Simulation summary

The (100) surface of Ba3GeO (Pnma) was studied in r²SCAN+rVV10, where its electron affinity at the semilocal level equals 1.35 eV and its IE (semilocal DFT) equals 1.80 eV.
Within r2SCAN meta-GGA, Hf$_2$TiN (Immm) is found to have an average volume per atom of 16 Å³ per atom.
Within HSE06 hybrid DFT, ThTiO$_4$ (I4$_1$/a) is found to have a calculated smallest direct band-gap energy E$_g$,dir of 5.56 eV and a calculated band gap in the presence of spin-orbit coupling of 5.40 eV.
Pr2MgSb4 (P-4m2) was studied in r²SCAN+rVV10 (remark: 4f moments left out), where its net magnetic moment μ equals 0.0 μ_B/atom.
Within r2SCAN meta-GGA, the (20$\bar{1}$) face of Co$_4$OsAl (C2/m) is found to have an E$_{surf}$ of 2.4 J m⁻².
K$_2$GeAs$_2$ (Ibam) was studied in DD-r²SCANH with spin-orbit coupling, where its calculated band-gap energy equals 2.0 eV.
Within r2SCAN meta-GGA, monoclinic Ba$_2$TiO$_4$ is found to have a net magnetic moment μ of 0.0 μ_B/atom.
Within r²SCANh, Ca$_7$CdZn$_8$O$_{16}$ (Cm) is found to have a calculated band gap in the presence of spin-orbit coupling of 3.14 eV, a density of 5.17 g/cm3 and an energy relative to competing phases of 50 meV per atom.
Y$_2$Zr$_2$N$_3$ (C2/m) was studied in r2SCAN meta-GGA, where its γ (most stable face and termination) equals 1.30 J m⁻² and its WF of the most easily formed facet in its most stable termination equals 2.94 eV.
CuC32N8F16 (P-1) was studied in r2SCAN meta-GGA (remark: the magnetic order is undecided), where its maximum on-site magnetic moment equals 0.64 μB, its saturation magnetic polarisation J$_s$ equals 0.02 T and its ferromagnetic stabilization energy relative to the lowest competing magnetic order equals 0.0 meV per magnetic atom.
Within r²SCAN+D4, Zr$_3$Te$_2$ (I4/mmm) is found to have an average volume per atom of 26 Å³ per atom.
Mn$_2$FeSi (F$\bar{4}$3m) was studied in DFT (PBEsol), where its E$_f$ equals -0.4 eV/atom.
GaS (R3m) was studied in HSE06+D3, where its average volume per atom equals 21 Å³ per atom. As measured, GaS (P63/mmc) has a volume of 21.57 Å³/atom (diffraction).
Within the study of doping limits (r²SCAN, against HSE06's band edges), CuHgInTe$_3$ (I$\bar{4}$2d) is found to have an E$_{pin}$(p-type) − E$_{VBM}$ of 0.03 eV and an n-type Fermi-level limit below E$_C$ of 0.02 eV.
The C$_{i}$ defect in Zr$_3$Ta$_2$C$_5$ (R$\bar{3}$m) was studied in r2SCAN meta-GGA, where its binding energy of an extra carbon atom to the host lattice equals -3.94 eV, its ΔV$_{rel}$(C_i) equals 7.4 Å3 and its total magnetic moment of the cell with one extra C atom relative to the pristine cell equals 0.00 μB.
The (11$\bar{2}$1) face of Hf$_6$CO$_2$ (P$\bar{3}$1m) was studied in r2SCAN meta-GGA, where its E$_{vac}$ − E$_F$ equals 3.7 eV.
Within HSE06+D3, Bi$_4$As$_2$S$_3$ (P$\bar{3}$m1) is found to have a calculated smallest direct band-gap energy E$_g$,dir of 0.95 eV, a calculated band gap in the presence of spin-orbit coupling of 0.00 eV, a density of 7.99 g/cm3 and an energy relative to competing phases of 69 meV per atom.
The (100) face of Sc$_2$Pt$_3$Si$_5$ (Cmc2$_1$) was studied in r2SCAN meta-GGA, where its E$_{vac}$ − E$_F$ equals 4.4 eV.
Within r2SCAN meta-GGA, Nb$_4$SiTe$_4$ (Pbam) is found to have a density of 5.99 g/cm3, an energy relative to competing phases of -122 meV per atom, a cohesive energy (E$_{coh}$) of 5.11 eV/atom and a total DOS at the Fermi energy of 0.13 per eV per atom.
Within r2SCAN meta-GGA, the (100) face of ZnIn$_2$As$_2$Se (Imm2) is found to have an E$_{surf}$ of 0.6 J m⁻².
NdGaSb$_2$ (I$\bar{4}$2d) was studied in r²SCAN+rVV10, where its average volume per atom equals 27 Å³ per atom.
The (001) surface of SrCu2As2 (I4/mmm) was studied in r2SCAN meta-GGA, where its E$_{surf}$ equals 0.6 J m⁻².
Within r2SCAN meta-GGA, the (301) face of V$_8$Cr (I4/mmm) is found to have an E$_{surf}$ of 2.5 J m⁻².
The (210) face of ordered CuGaTe$_{1.5}$S$_{0.5}$ (C2) was studied in r²SCAN+rVV10, where its E$_{surf}$ equals 0.6 J m⁻².